First-principles data

Q: What does DFT (PBEsol) give for Y6Pd2LiAg3 (space group I4mm)?
A: The bulk elastic modulus is 73 GPa.

Q: What does MACE-MPA-0 (machine-learned potential) give for rhombohedral Ga4C3 (space group R-3m, #166)?
A: The bulk elastic modulus is 145 GPa.

Task: estimate the TASK result for monoclinic argentic fluoride (space group P2_1/c, #14) ((001) biaxial strain, ε = +1%).
Answer: D(E) averaged from about 0.2 eV below to about 0.2 eV above EF 0.409 states/eV per atom

Q: What does HSE06 hybrid DFT give for tetragonal Cu2ZnI4 (space group I-42m, #121) (under uniaxial strain of +2% in the [100] direction, other dimensions fixed)?
A: The calculated bandgap energy is 3.1 eV.
Measurements on Cu2ZnI4 (I-42m) find a band gap of 3.1 eV (film, optical absorption).

Q: What does DFT (PBEsol) give for tetragonal Sc2TiAlO (space group P4/mmm, #123)?
A: The V/N is 15 Å³/atom.

Q: What does r2SCAN+D3(BJ) give for rutile GeO2 (space group P42/mnm) (+1.5% shear strain between [001] and [110])?
A: The static relative permittivity is 13.
Measurements on unstrained GeO2 (P42/mnm) find a static permittivity of 14.5 (single crystal, in the basal plane, infrared reflectance).

Q: What does DFT (PBEsol) give for tetragonal baria (space group P4_2/mnm, #136)?
A: The ΔE relative to the B1 phase is 70.65 meV/atom.

Q: What does DFT-LDA give for Sc2InAlGaN5 (space group Cm)?
A: The harmonic mean of the directional hole effective masses is 0.639 m_0.

Q: What does MS-PBEl give for MgLa2VO6 (space group R-3)?
A: The total magnetic moment per atom is 0.1 μB/atom.

Task: estimate the r2SCAN meta-GGA result for tetragonal WTaMoRu (space group P4mm, #99) (cell parameters taken from TiTaMoRu).
Answer: D(E) averaged from about 0.2 eV below to about 0.2 eV above EF 0.635 states/eV per atom, average vF 3.747 10⁵ m/s, polarization-averaged intraband plasma energy 4.037 eV, intraband plasma frequency ωp (E ∥ ab) 4.281 eV, ħω_p,c 3.498 eV and product of resistivity and electron mean free path, averaged over directions 14.55 10⁻¹⁶ Ω m²

Q: What does DFT (PBEsol) give for tetragonal ZnTl2Se4 (space group P-42m, #111) (remark: without LO-TO splitting)?
A: The maximum zone-center phonon frequency (no LO-TO splitting) is 205 cm^-1.

Task: estimate the HSE06 hybrid DFT result for ScInGaAl (space group Pmmm) (remark: without LO-TO splitting).
Answer: maximum zone-center phonon frequency (no LO-TO splitting) 284 cm^-1